Calculated properties

Task: estimate the DFT-HSE06 result for Cd2HgS2Te [P3m1].
Answer: calculated largest gap near EF 0.254 eV and calculated E_LUMO − E_HOMO 0.254 eV

Task: estimate the HSE03 result for the V(Y)[0] defect in yttrium scandate [P-1] (periodic cell with 30 atoms).
Answer: calculated largest gap near EF 3.201 eV, calculated E_LUMO − E_HOMO 1.327 eV, total magnetization of the cell 1 Bohr magnetons and largest local magnetic moment (spin contribution) 0.446 Bohr magnetons
Experiment gives YScO3 (amorphous) a band gap of 6.0 eV (film).

Task: estimate the PBE0@PBE result for CdZn2Te3 [Cm].
Answer: calculated largest gap near EF 2.380 eV and calculated E_LUMO − E_HOMO 2.380 eV

Q: What does DFT-r2SCAN give for a neutral Ga-on-P antisite in Ga5P2As3 [Cm] (30-atom cell)?
A: The calculated largest gap near EF is 0.898 eV and the calculated E_LUMO − E_HOMO is 0.000 eV.
In the lab, undoped GaAs0.6P0.4 (alloy, F-43m) shows a band gap of 1.91 eV (300 K).

Q: What does HSE06@PBE give for Lu2CdS4 [I41/amd]?
A: The calculated largest gap near EF is 2.134 eV and the calculated E_LUMO − E_HOMO is 2.134 eV.
Experimentally, Lu2CdS4 (Fd-3m) has a band gap of 2.5 eV (powder, 300 K, optical).

Q: What does DFT-PBE give for the N(S) defect in CdI2-type hafnium disulfide (+1.6% (0001) epitaxial strain, dopant fraction 1/18)?
A: The calculated largest gap near EF is 1.153 eV and the calculated E_LUMO − E_HOMO is 0.000 eV.
Experimentally, undoped HfS2 (1T layered, P-3m1) has a band gap of 2.0 eV.

Task: estimate the DFT-PBEsol result for SiGe [P1].
Answer: calculated largest gap near EF 0.506 eV and calculated E_LUMO − E_HOMO 0.506 eV
As measured, Si0.5Ge0.5 (alloy, amorphous) has an optical gap of 1.43 eV (film, hydrogenated a-Si,Ge:H, about 50 at.% Ge, magnetron sputtered, Tauc plot).

Q: What does DFT-PBEsol give for the V(Ti)[0] defect in half-Heusler TiPtSn (periodic cell with 24 atoms)?
A: The calculated largest gap near EF is 0.562 eV and the calculated E_LUMO − E_HOMO is 0.000 eV.

Q: What does rev-vdW-DF2 give for ordered W0.75Mo0.25SeTe [P3m1]?
A: The calculated largest gap near EF is 0.212 eV and the calculated E_LUMO − E_HOMO is 0.212 eV.

Q: What does r2SCAN0 give for the In(Ga)[0] defect (next to 1 In and 3 Se) in ordered In0.5Ga0.5Se0.75Te0.25 [P3m1] (periodic cell with 32 atoms)?
A: The calculated largest gap near EF is 1.891 eV and the calculated E_LUMO − E_HOMO is 1.891 eV.

Task: estimate the r2SCAN+D3(BJ) result for ordered Ge0.75Si0.25 [P-1].
Answer: calculated largest gap near EF 0.696 eV and calculated E_LUMO − E_HOMO 0.696 eV

Task: estimate the mBJ result for barium manganate(V) [R-3m] (remark: doubtful).
Answer: calculated largest gap near EF 2.752 eV